Simulation summary

Compound; Symmetry; System; lab value; Functional; Result
Y₄Fe₃IrSi₄; P4̄m2; -; -; DFT-r2SCAN; magnetic moment 0.0 μB per atom
Fe₂Cr₂O₅F₃; Amm2; -; -; r2SCAN+U; "largest atomic moment 3.90 μB; magnetisation 0.46 T; size of the spin polarisation at Fermi level 100 %; lead of parallel spins over the best other order -109 meV per magnetic atom"
NaHf₂N₃; Cmc2₁; -; -; DFT-PBE; "density 7.23 g/cm³; energy above competing phases 42 meV/atom; cohesive energy 6.23 eV/atom"
chalcopyrite LiGaSe₂; -; -; LiGaSe2 (Pna21): density = 4.24 g/cm³ (single crystal, calculated from X-ray cell); DFT-r2SCAN; "density 4.17 g/cm³; energy above competing phases -83 meV/atom; cohesive energy 3.43 eV/atom"
K2PH2; Cm; -; -; DFT-PBEsol; volume 22 Å³ per atom
RbAuCl₄; C2/c; -; formation enthalpy = -614 kJ/mol (isoperibol solution calorimetry); DFT-r2SCAN; formation energy -1.1 eV per atom
GdCBr; C2/m; -; -; r2SCAN+rVV10; "largest atomic moment 6.91 μB; magnetisation 0.00 T; size of the spin polarisation at Fermi level 0.0 %; lead of parallel spins over the best other order -10 meV per magnetic atom"
Tl₂Cu₂ZrS₄; P4₂/mcm; -; -; r2SCAN+rVV10; volume 23 Å³ per atom
AgBa2NbO6; I4/m; -; -; r2SCAN+rVV10; calculated band gap 0.0 eV
Au₂O₃; Fdd2; -; -; DD-r2SCANH with spin-orbit coupling; excess of the least direct gap over the band gap by DD-r2SCANH 0.26 eV
BaSrP₂Se₆; P2₁; gap: HSE06, wavelength: 589, thickness: 500; -; r2SCAN+rVV10 with independent particles and HSE06's gap, at 589 nm; "refractive index at 589 nm, if that lies below the direct gap 2.59; birefringence at 589 nm, if that lies below the direct gap 0.120"
Lu(CN₂)F; Pmmm; -; -; DFT-HSE06; calculated band gap 4.7 eV